PET-OMAD-S (machine-learned potential) predicts that Li2ZnSnS4 (I-42m) (-0.75% [100] uniaxial strain) has a volume of 20.7 Å³ per atom.

PBE+D3(BJ) gives W2S3Se (P3m1) a volume of 18.0 Å³ per atom.

HSE06@PBE gives Bi2InGaO6 (P-6m2) (under 1.5 GPa) a computed band gap of 2.31 eV.

DFT (PBEsol) predicts that a 2D form of MoVSe4 has a density of states within about 0.2 eV of the Fermi level of 0.638 states/eV per atom.

MACE-MPA-0 (machine-learned potential) predicts that SnSi2Ge3 (Imm2) (ε_biax = +2.4% in the (001) plane, all other strains zero) has an energy relative to the unstrained cell of 11.07 meV/atom and a mean in-plane stress, positive in tension of 2.880 GPa.

r2SCAN meta-GGA gives CuZr (Pm-3m) a volume of 17.2 Å³ per atom.

GLLB-SC gives Mo3WS8 (Pmm2) (+1.6% biaxial strain in the (010) plane) a computed band gap of 1.02 eV.

DFT-LDA predicts that Au2Cu2InAg (I4mm) has a density of states within about 0.2 eV of the Fermi level of 0.343 states/eV per atom.

DFT (PBEsol) predicts that MnHgTe2 (R3m) (remark: not the ground state) has a computed band gap of 0.00 eV.

DFT (PBE) gives a 2D form of tungsten disulfide (WS2) an ionization energy of 5.71 eV.

DFT (PBEsol) gives MgZnSe2 (P3m1) a static dielectric constant of 8.8.

DFT (PBEsol) gives LiCuO4 (Amm2) (at the lattice parameters of AgCuO4) a density of states within about 0.2 eV of the Fermi level of 1.136 states/eV per atom.

DFT (PBE) gives calcium manganite (CaMnO3) (Pnma) (remark: not the ground state) a magnetic moment of 0.60 μB per atom.

PBE0@PBE gives SrCaO2 (P-6m2) a computed smallest direct gap of 5.723 eV.

PBE+U gives TlNi3F7 (Imma) a magnetic moment of 0.00 μB per atom.

Measurements on CdZn3O4 (alloy, P63mc) find a band gap of 2.46 eV (film, near-band-edge luminescence). r²SCAN0 predicts that CdZn3O4 (R3m) (at the lattice parameters of MgZn3O4) has a computed band gap of 2.62 eV.

When unstrained Bi2Te3 (R-3m) is measured, the highest zone-centre phonon is 134 cm⁻¹ (single crystal, 298 K, A1g Raman mode, bulk, Raman spectroscopy). DFT-LDA gives bismuth telluride (Bi2Te3) (R-3m) ((0001) biaxial strain, ε = +1.6%) (remark: without LO-TO splitting) a highest zone-center phonon of 137 cm⁻¹.

DFT (PBEsol) predicts that BaHgGeSe4 (Ama2) (+3.6% shear strain between [001] and [010]) has an electron effective mass of 0.47 electron masses.

r²SCAN+rVV10 gives WMo3SeTe7 (P3m1) ((0001) biaxial strain, ε = +0.75%) a computed band gap of 0.51 eV.

DFT (PBE) gives Ca2TaTiO6 (Fm-3m) a volume of 12.4 Å³ per atom.

MACE-MPA-0 (machine-learned potential) predicts that Ge2ZrHfO6 (P4/mmm) has a formation energy of -2.20 eV per atom.

PBE+D3(BJ) predicts that In3AlSb3As (Pm) (under uniaxial strain of +3.6% in the [010] direction, other dimensions fixed) has a computed band gap of 0.00 eV.

Measurements on unstrained AuZn (Pm-3m) find a volume of 16.23 Å³/atom (diffraction). DFT (PBE) gives B2 AuZn (Pm-3m) (-1% biaxial strain in the (001) plane) a volume of 16.2 Å³ per atom.

B3LYP gives O3-type sodium chromium disulfide (R-3m) (ε_biax = -3% in the (0001) plane, all other strains zero) a magnetic moment of 0.75 μB per atom.